When CaAg2GeO4 [I222] is calculated with r²SCAN, the volume is 14.1 Å³ per atom.
When In5P2Bi2Sb [C2] (biaxially strained by +0.75% in the (001) plane) is calculated with GGA-PBEsol, the volume is 31.6 Å³ per atom.
When RuAsSe [P21] (biaxially strained by +1% in the (001) plane) is calculated with PET-OMAD-S (machine-learned potential), the volume is 17.6 Å³ per atom.
When BaSrCd2 [R3m] is calculated with GGA-PBEsol, the volume is 39.9 Å³ per atom.
When Pb3STe2 [P-3m1] is calculated with N12, the volume is 31.2 Å³ per atom.
We ran r²SCAN on MgBi2O4 [C2/m] (at p = 6 GPa) and found that its volume is 13.3 Å³ per atom.
When Mg3BN3 [P4/mmm] (-2% biaxial strain in the (001) plane) is calculated with GGA-PBEsol, the volume is 10.3 Å³ per atom. Measurements on unstrained Mg3BN3 (P63/mmc) find a volume of 12.46 Å³/atom (diffraction).
When Ta5Mn4Fe [P4/mmm] is calculated with r²SCAN, the volume is 14.1 Å³ per atom.
We ran r²SCAN on Ti2W7 [P-3m1] (under uniaxial strain of +1.2% in the [1-100] direction) and found that its volume is 15.9 Å³ per atom.
When NiVO4 [P2/c] (at p = 6 GPa) is calculated with PET-OMat-S (machine-learned potential), the volume is 9.8 Å³ per atom.
When VCoGe [Pnma] (biaxially strained by -0.8% in the (001) plane) is calculated with MACE-MPA-0 (machine-learned potential), the volume is 12.9 Å³ per atom.
When Sn5CdTe6 [C2/m] (under uniaxial strain of +1% in the [010] direction) is calculated with r²SCAN, the volume is 31.7 Å³ per atom.
We ran rev-vdW-DF2 on PtTe2O8 [C2/m] (remark: doubtful: two programs disagree under rev-vdW-DF2) and found that its volume is 14.9 Å³ per atom.
When C8H12Cl4N4O2V2 [P-1] (at p = 1 GPa) is calculated with PET-OMat-S+D3(BJ) (machine-learned potential), the volume is 12.1 Å³ per atom. In the lab, C8H12Cl4N4O2V2 (P-1) at ambient pressure shows a volume of 13.76 Å³/atom (120 K, diffraction).
We ran r2SCAN+rVV10 on CoRuCuAl2 [P4mm] and found that its volume is 12.2 Å³ per atom.
We ran PET-OMat-S (machine-learned potential) on SrVSbO6 [P-1] (P-1 site ordering, fraction of unlike pairs = 33%) and found that its volume is 14.6 Å³ per atom.
When NbZr2N [Immm] is calculated with GGA-PBEsol, the volume is 16.7 Å³ per atom.
When Au5Zn3 [P4/mmm] (at p = 5 GPa) is calculated with r2SCAN+D3(BJ)+SOC, the volume is 15.2 Å³ per atom.
When BaSrHg2P2 [P-3m1] is calculated with MS2, the volume is 26.8 Å³ per atom.
We ran WC on Ni3In2 [P-3m1] and found that its volume is 15.3 Å³ per atom.
We ran vdW-DF2 on Ga7AlTe8 [P3m1] and found that its volume is 35.1 Å³ per atom.
When C6H6N2O2Te [P-1] (+1% biaxial strain in the (001) plane) is calculated with r2SCAN+D3(BJ), the volume is 11.5 Å³ per atom.
When NaLiTiF6 [P312] is calculated with WC, the volume is 11.7 Å³ per atom.
When CoNi5Cu10 [Cmmm] is calculated with EAM (force field), the volume is 11.5 Å³ per atom.